DFT results

Task: estimate the r2SCAN result for tetragonal Ir4Fe3 in I4/mmm, No. 139.
Answer: volume 13.4 Å³/atom

Task: estimate the r2SCAN result for Pt8AuSn7S8 in P1.
Answer: volume 19.4 Å³/atom

Experiment gives TiBaO3 (Pm-3m) a volume of 13.14 Å³/atom (298 K, diffraction).
Q: What does HSE06 give for cubic TiBaO3?
A: The volume is 12.6 Å³/atom.

Task: estimate the r2SCAN result for Pt15AlSi24 in P3m1.
Answer: volume 16.0 Å³/atom

Task: estimate the r2SCAN result for tetragonal ZnLi2GeTe4 in I-4, No. 82.
Answer: volume 30.0 Å³/atom

Task: estimate the r2SCAN+rVV10 result for BaCu2Ga in R-3m.
Answer: volume 22.1 Å³/atom

Q: What does r2SCAN give for orthorhombic Sc32MgSr15O64 in Fmm2, No. 42?
A: The volume is 12.5 Å³/atom.

Q: What does r2SCAN give for hexagonal NiSmP in P63/mmc, No. 194?
A: The volume is 17.7 Å³/atom.

Task: estimate the B3LYP result for Pb8ZrTi15O48 in Cm.
Answer: volume 12.4 Å³/atom

In experiments on ZrSi2 (Cmcm), the volume is 16.71 Å³/atom (diffraction).
Q: What does r2SCAN give for C49 ZrSi2?
A: The volume is 16.8 Å³/atom.

Q: What does PBEsol give for cubic AlTi6Sb in Pm-3, No. 200?
A: The volume is 16.7 Å³/atom.

Q: What does r2SCAN+rVV10 give for triclinic Sn7HfBa16S32 in P1, No. 1?
A: The volume is 28.7 Å³/atom.